| Formula | Space group | System | Theory | Remark | Calculated band gap [eV] | experiment |
|---|---|---|---|---|---|---|
| Ni2Cu3Al | Pm | - | DFT-PBE | - | 0.00 | - |
| Cu7AuIn4 | P2/m, #10 | on the lattice of Ni7AuIn4 | WC | - | 0.00 | - |
| PbZnSSe | P3m1, #156 | +1.5% uniaxial strain along [0001] | r2SCAN+rVV10 | - | 0.68 | - |
| barium monoselenide (BaSe) | Fm-3m, #225 | on the lattice of BaTe | GW (G₀W₀@PBEsol) | - | 3.48 | unstrained BaSe (cubic): band gap 3.6 eV (70 K, direct) |
| ordered Zn0.5Hg0.5Se0.5Te0.5 | Pmm2, #25 | -1% biaxial strain in the (100) plane | DFT-r2SCAN | - | 0.21 | - |
| brookite TiO2 | Pbca | -1.5% biaxial strain in the (001) plane | DFT-PBE | - | 2.34 | unstrained TiO2 (brookite, Pbca): band gap 3.2 eV (approximate) |
| Sn5Ge7 | Cm, #8 | - | HSE03 | - | 0.00 | - |
| ZrNI | R-3m | -1.5% biaxial strain in the (0001) plane | r2SCAN+rVV10 | - | 0.85 | - |
| ordered Mg0.5Zn0.5O | P3m1, #156 | at 10 GPa | HSE06@PBE | - | 3.45 | Mg0.5Zn0.5O (alloy, P63mc): band gap 4.5 eV (film) |
| In2GaP3 | P3m1 | +0.5% biaxial strain in the (0001) plane | GLLB-SC | - | 1.28 | - |
| ordered Ga0.25Al0.75N | P3m1, #156 | - | DFT (LDA) | - | 3.23 | Ga0.25Al0.75N (alloy, wurtzite, P63mc): band gap 5.25 eV (film, 300 K, deep-UV photoluminescence) |
| SrTaNO2 | Pmm2, #25 | - | HSE06+D3(BJ) | doubtful: the step to a band edge, which was taken from another method's bands, may not hold here | 1.91 | SrTaNO2 (I4/mcm): band gap 2.1 eV |